{"compound": "PbV₂O₆ (lead metavanadate)", "space_group": "P-31m, trigonal", "method": "HSE06", "formation energy per atom [eV atom⁻¹]": -2.10, "experiment": "PbV2O6 (Pnma): formation enthalpy = -1842 kJ/mol (room-temperature solution calorimetry)"}